DFT results

[r2SCAN+rVV10] (101)-oriented HfTl2O3 surface [Pnma]: E_surf = 0.33 J/m^2
[GGA-PBEsol] VCs3Te4 [Pnma]: volume = 43.0 Å³ per atom
[r²SCAN] Mn2InN [P4/nmm]: volume = 14.3 Å³ per atom
[r²SCAN] (0001)-oriented LuTlO2 surface [R-3m]: VBM depth below vacuum = 4.95 eV
[r2SCAN+U (on a learned potential's structures, which DFT didn't relax again where its forces were small, with any size correction from that potential's own relaxations)] TiMn5Ca6O18 [P21/c], ion: H, by: interstitial, directions: 3: hydrogen interstitial migration energy for three-dimensional diffusion = 0.5 eV
[r2SCAN+rVV10] Be2ZnCdTe4 [I-4]: volume = 26.5 Å³ per atom
[HSE] GaY3O6 [Cmc21]: calculated band gap = 5.48 eV [expt.: band gap 5.49 eV (powder, UV-visible absorption)]
[r²SCAN] Ba2Mg14Pt8Cu21 [R3m]: K0 = 76 GPa